When Sc3CoNiPt (space group I4/mmm) is calculated with DFT (PBEsol), the density is 7.846 g/cm³, the mean distance to the nearest neighbour is 2.720 Å, the lattice constant a is 4.467 Å, the lattice constant c is 18.98 Å, the mean distance from Ni to its 8 nearest neighbours is 2.758 Å and the mean distance from Pt to its 8 nearest neighbours is 2.758 Å.
When trigonal CsGeP (space group No. 156) is calculated with hybrid DFT (HSE06), the computed smallest direct gap is 0.738 eV.
Measurements on unstrained CuAlS2 (I-42d) find a volume of 18.38 Å³/atom (diffraction). When chalcopyrite CuAlS2 (space group I-42d) (+2% uniaxial strain along [001]) is calculated with r²SCAN+D3(BJ), the volume is 18.2 Å³/atom.
When β-PbO2 (space group P42/mnm) (-0.75% uniaxial strain along [100]) is calculated with SOGGA, the energy relative to the unstrained cell is 0.126 meV/atom and the uniaxial stress, positive in tension is -0.351 GPa.
When NaAlSe2 (space group C2) (+1.2% uniaxial strain along [010]) is calculated with hybrid DFT (HSE06), the computed band gap is 3.66 eV.
We ran hybrid DFT (HSE06) on rhombohedral La2GaFeO6 (space group No. 148) (remark: not the ground state) and found that its formation energy is -2.75 eV/atom.
We ran GFN1-xTB (tight binding) on tetragonal InGa2P3 (space group No. 119) ((001) biaxial strain, ε = +1.5%) and found that its energy relative to the unstrained cell is 3.160 meV/atom and its mean in-plane stress, positive in tension is 1.413 GPa.
Experimentally, SrO (Fm-3m) has a highest zone-centre phonon of 224.2 cm⁻¹ (TO mode). We ran WC on tetragonal SrO (space group No. 136) (remark: without LO-TO splitting) and found that its highest zone-center phonon is 440 cm-1.
When SrHg2Ge2 (space group I4/mmm) is calculated with DFT (r2SCAN), the lowest optical phonon at the zone centre (negative if imaginary) is -40.85 cm⁻¹.
When trigonal CaBi2O6 (space group No. 162) is calculated with DFT (r2SCAN), the volume is 14.7 Å³/atom.
We ran SevenNet-0+D3(BJ) (machine-learned potential) on trigonal SrCuO6I (space group No. 149) (+0.75% uniaxial strain parallel to [1-100]) and found that its energy relative to the unstrained cell is 0.201 meV/atom and its uniaxial stress, positive in tension is 0.654 GPa.
When Cu2In (space group Cmcm) (+1% biaxial strain in the (001) plane) is calculated with DFT (LDA), the density of states within about 0.2 eV of the Fermi level is 0.263 states/eV per atom, the energy relative to the unstrained cell is 1.032 meV/atom and the mean in-plane stress, positive in tension is 1.294 GPa.